Calculated properties

Compound  Symmetry  Functional  Remark  Result  measured
Ti<sub>3</sub>Nb<sub>3</sub>Al<sub>2</sub>C<sub>4</sub>  P3m1  PET-OMAD-S (machine-learned potential)  without LO-TO splitting  ω<sub>max</sub>(Γ) 655 cm-1  -
face-centered cubic Co  -  optB86b-vdW  -  density of states within about 0.2 eV of the Fermi energy 1.175 states/eV per atom; average Fermi velocity 3.645 10⁵ m/s; spin polarization near the Fermi level -74.45 %; modulus of rigidity (Hill average) 110.5 GPa; VRH Young's modulus 286.3 GPa; elastic constant C<sub>11</sub> 320.1 GPa  Young's modulus = 199.7 GPa (β (fcc), 298 K), C11 = 225 GPa (298 K); Co (P63/mmc): shear modulus = 78 GPa